Computed values

YThMn4 [F-43m]
functional: r2SCAN meta-GGA
highest magnetic moment on any atom: 3.77 μ_B
magnetisation μ_0M: 0.00 T
absolute DOS spin polarization at E_F: 0.0 %
energetic preference for ferromagnetism over the lowest-lying alternative ordering: -184 meV per magnetic atom

ScCrO3 [Pnma]
functional: DFT (PBE)
highest magnetic moment on any atom: 2.24 μ_B
magnetisation μ_0M: 0.00 T
energetic preference for ferromagnetism over the lowest-lying alternative ordering: -31 meV per magnetic atom
expt.: ordered moment 2.7 μB (for Cr, at 1.5 K, by neutron diffraction, on a powder)

tetragonal SnPd4Mn3 [I4/mmm, #139]
functional: r2SCAN meta-GGA
highest magnetic moment on any atom: 4.21 μ_B
magnetisation μ_0M: 0.00 T
absolute DOS spin polarization at E_F: 0.0 %
energetic preference for ferromagnetism over the lowest-lying alternative ordering: -23 meV per magnetic atom

Li4Cr3VO8 [C2/m]
functional: r2SCAN+U
highest magnetic moment on any atom: 2.41 μ_B
magnetisation μ_0M: 0.08 T
energetic preference for ferromagnetism over the lowest-lying alternative ordering: -47 meV per magnetic atom

BaHg2CoO5 [I4/mcm]
functional: r2SCAN meta-GGA
highest magnetic moment on any atom: 2.79 μ_B
magnetisation μ_0M: 0.00 T
absolute DOS spin polarization at E_F: 0.0 %
energetic preference for ferromagnetism over the lowest-lying alternative ordering: -42 meV per magnetic atom

orthorhombic RuFeLiO4 [Imma, #74]
functional: r2SCAN+U
highest magnetic moment on any atom: 3.67 μ_B
magnetisation μ_0M: 0.48 T
energetic preference for ferromagnetism over the lowest-lying alternative ordering: 15.7 meV per magnetic atom

orthorhombic MnSeI [Pmmn, #59]
functional: r2SCAN+rVV10
highest magnetic moment on any atom: 3.96 μ_B
magnetisation μ_0M: 0.56 T
absolute DOS spin polarization at E_F: 100 %
energetic preference for ferromagnetism over the lowest-lying alternative ordering: 11 meV per magnetic atom

orthorhombic Rh4GdLiB4 [F222, #22]
functional: r2SCAN meta-GGA
highest magnetic moment on any atom: 7.03 μ_B
magnetisation μ_0M: 0.00 T
absolute DOS spin polarization at E_F: 0.0 %
energetic preference for ferromagnetism over the lowest-lying alternative ordering: -4 meV per magnetic atom

tetragonal U4K3O12 [P4mm, #99]
functional: r2SCAN meta-GGA
highest magnetic moment on any atom: 0.91 μ_B
magnetisation μ_0M: 0.00 T
energetic preference for ferromagnetism over the lowest-lying alternative ordering: -14 meV per magnetic atom

rhombohedral AlMnY [R-3m, #166]
functional: r2SCAN meta-GGA
remark: the magnetic order is undecided
highest magnetic moment on any atom: 3.88 μ_B
magnetisation μ_0M: 0.00 T
absolute DOS spin polarization at E_F: 0.0 %
energetic preference for ferromagnetism over the lowest-lying alternative ordering: -151.4 meV per magnetic atom

CoInCrS4 [Imma]
functional: r2SCAN meta-GGA
highest magnetic moment on any atom: 2.72 μ_B
magnetisation μ_0M: 0.00 T
energetic preference for ferromagnetism over the lowest-lying alternative ordering: -44 meV per magnetic atom

CeIr4B4 [P42/n]
functional: r2SCAN meta-GGA
highest magnetic moment on any atom: 0.83 μ_B
magnetisation μ_0M: 0.08 T
absolute DOS spin polarization at E_F: 44 %

monoclinic Pd2CoCl6 [C2/m, #12]
functional: r2SCAN+U
highest magnetic moment on any atom: 2.68 μ_B
magnetisation μ_0M: 0.00 T
energetic preference for ferromagnetism over the lowest-lying alternative ordering: -3 meV per magnetic atom

hexagonal CrTiC2 [P6_3/mmc, #194]
functional: r2SCAN meta-GGA
highest magnetic moment on any atom: 0.32 μ_B
absolute DOS spin polarization at E_F: 0.0 %

monoclinic RhCa3O6 [P2_1/c, #14]
functional: r2SCAN meta-GGA
highest magnetic moment on any atom: 1.27 μ_B
magnetisation μ_0M: 0.00 T
energetic preference for ferromagnetism over the lowest-lying alternative ordering: -20 meV per magnetic atom

Eu3HF5 [Amm2]
functional: r2SCAN meta-GGA
highest magnetic moment on any atom: 6.74 μ_B
magnetisation μ_0M: 1.87 T
energetic preference for ferromagnetism over the lowest-lying alternative ordering: 3 meV per magnetic atom

rhombohedral manganese(III) fluoride [R-3c, #167]
functional: r2SCAN meta-GGA
highest magnetic moment on any atom: 3.40 μ_B
magnetisation μ_0M: 0.85 T
absolute DOS spin polarization at E_F: 100 %
expt.: MnF3 (monoclinic, C2/c): ordered moment 4 μB (for Mn, neutron diffraction)

orthorhombic TiU2BaN5 [Immm, #71]
functional: r2SCAN meta-GGA
highest magnetic moment on any atom: 1.17 μ_B
magnetisation μ_0M: 0.27 T
absolute DOS spin polarization at E_F: 92 %
energetic preference for ferromagnetism over the lowest-lying alternative ordering: 19 meV per magnetic atom

tetragonal NiCuRb2Cl6 [I4/mmm, #139]
functional: r2SCAN+rVV10
highest magnetic moment on any atom: 1.45 μ_B
magnetisation μ_0M: 0.00 T
energetic preference for ferromagnetism over the lowest-lying alternative ordering: -8 meV per magnetic atom

ordered aeschynite-type WFeYO6
functional: r2SCAN+U
highest magnetic moment on any atom: 3.96 μ_B
magnetisation μ_0M: 0.00 T
energetic preference for ferromagnetism over the lowest-lying alternative ordering: -13 meV per magnetic atom

monoclinic Co2K2O5 [C2/m, #12]
functional: r2SCAN+U
highest magnetic moment on any atom: 2.77 μ_B
magnetisation μ_0M: 0.00 T
energetic preference for ferromagnetism over the lowest-lying alternative ordering: -460 meV per magnetic atom

trigonal Fe5LaO12 [P-31m, #162]
functional: r2SCAN meta-GGA
highest magnetic moment on any atom: 3.71 μ_B
magnetisation μ_0M: 0.00 T
energetic preference for ferromagnetism over the lowest-lying alternative ordering: -60 meV per magnetic atom

rhombohedral MgEu3CaTe5 [R3m, #160]
functional: r2SCAN meta-GGA
remark: the magnetic order is undecided
highest magnetic moment on any atom: 6.92 μ_B
magnetisation μ_0M: 0.74 T
absolute DOS spin polarization at E_F: 100 %
energetic preference for ferromagnetism over the lowest-lying alternative ordering: 1 meV per magnetic atom

orthorhombic VZnO3 [Cmcm, #63]
functional: r2SCAN meta-GGA
remark: the magnetic order is undecided
highest magnetic moment on any atom: 0.72 μ_B
magnetisation μ_0M: 0.17 T
energetic preference for ferromagnetism over the lowest-lying alternative ordering: 0.0 meV per magnetic atom